Crystal & Space group & Case & lab value & Theory & Remark & Result \\
\hline
CdZnTe$_{2}$ & R3m & under biaxial strain of -4.5% in the (0001) plane & - & SevenNet-0+D3(BJ) (machine-learned potential) & - & energy relative to the unstrained cell 26.58 meV/atom; mean in-plane stress, positive in tension -3.086 GPa \\
SrCaZr$_{2}$O$_{6}$ & Imm2 & P = 5 GPa & - & DFT-LDA & - & volume 12.7 Å³/atom \\
Rb$_{3}$AuO$_{2}$ & R-3c & - & - & WC & doubtful: it includes the strain energy of another functional's geometry & energy of formation -0.97 eV/atom \\
PbCd$_{2}$SeTe$_{2}$ & Cm & - & - & DFT (PBEsol) & - & mean electron mass 0.31 m_e \\
InAsO$_{4}$ & P3$_{1}$21 & under biaxial strain of +0.8% in the (0001) plane & - & CHGNet 0.3.0+D3(BJ) (machine-learned potential) & - & energy relative to the unstrained cell 0.563 meV/atom; mean in-plane stress, positive in tension 0.684 GPa \\
Sb$_{2}$RuAlO$_{6}$ & C2/m & P = 3 GPa & - & DFT (PBEsol) & - & net moment 0.06 μB/atom \\
L12 NiAu$_{3}$ & - & - & - & r2SCAN meta-GGA & without LO-TO splitting & top optical phonon 167 cm-1 \\
Si$_{2}$GeSn & P3m1 & under biaxial strain of -3% in the (0001) plane & - & PET-OMAD-S (machine-learned potential) & - & volume 22.9 Å³/atom \\
TaMoS$_{2}$Se$_{2}$ & P-6m2 & under biaxial strain of -1% in the (0001) plane & - & PBE+D3(BJ) & - & strain normal to the (0001) plane 0.307 % \\
Mg$_{4}$TeSe$_{3}$ & P-43m & - & - & DFT (PBEsol) & - & theoretical smallest direct gap 2.010 eV \\
perovskite YVO$_{3}$ & Pnma & initial structure: Pnma & - & r2SCAN meta-GGA & - & net moment 0.40 μB/atom \\
Cr2B & I4/mcm & - & band gap = 0 eV (tetragonal, metallic, no gap) & revTPSS & - & theoretical band gap 0.00 eV \\
InScO$_{3}$ & P6$_{3}$/mmc & - & - & r²SCAN+rVV10 & - & mean electron mass 0.31 m_e \\
Fe$_{2}$PtPd$_{3}$Ni$_{2}$ & Pmm2 & under biaxial strain of +1.6% in the (001) plane & - & SevenNet-l3i5 (machine-learned potential) & - & energy relative to the unstrained cell 4.534 meV/atom; mean in-plane stress, positive in tension 3.183 GPa \\
MoFeNi$_{2}$ & P4/mmm & - & - & SevenNet-0 (machine-learned potential) & - & volume 11.9 Å³/atom \\
Sr$_{2}$PbTi$_{3}$O$_{9}$ & P4/mmm & P = 16 GPa & - & r2SCAN meta-GGA & - & lattice constant a 3.828 Å; lattice constant c 11.49 Å; density 6.606 g/cm³; mean distance to the nearest neighbour 2.069 Å; shortest distance from Ti to its first shell of neighbours 1.907 Å; longest distance from Ti to its first shell of neighbours 1.931 Å \\
TiSiO$_{4}$ & P2 & - & - & SevenNet-l3i5 (machine-learned potential) & - & bulk modulus 60 GPa \\
GaAl$_{2}$P$_{3}$ & P3m1 & - & - & DFT (PBEsol) & - & static permittivity 11.2 \\
Co2Si-type Ni$_{2}$Ge & - & under biaxial strain of -0.75% in the (001) plane & - & PET-MAD-S 1.6 (machine-learned potential) & - & volume 11.5 Å³/atom \\
Sc$_{4}$In$_{2}$GaAlN$_{8}$ & Cm & +4.5% axial strain in the [010] direction & - & DFT (PBEsol) & doubtful & hole mass (harmonic mean over directions) 0.585 m_e \\
Ag$_{2}$AlGaS$_{4}$ & I-4 & - & - & DFT (PBEsol) & without LO-TO splitting & top optical phonon 426 cm-1 \\
ScAl$_{7}$N$_{8}$ & Cm & - & - & DFT (PBEsol) & - & theoretical band gap 3.86 eV \\
L12 Fe$_{3}$Pd & Pm-3m & - & volume = 13.91 Å³/atom (diffraction) & DFT (PBEsol) & - & volume 12.4 Å³/atom \\
Na$_{2}$AlInSi$_{4}$O$_{12}$ & C2 & under biaxial strain of +2.4% in the (001) plane & - & DFT (PBE) & - & mean electron mass 0.45 m_e \\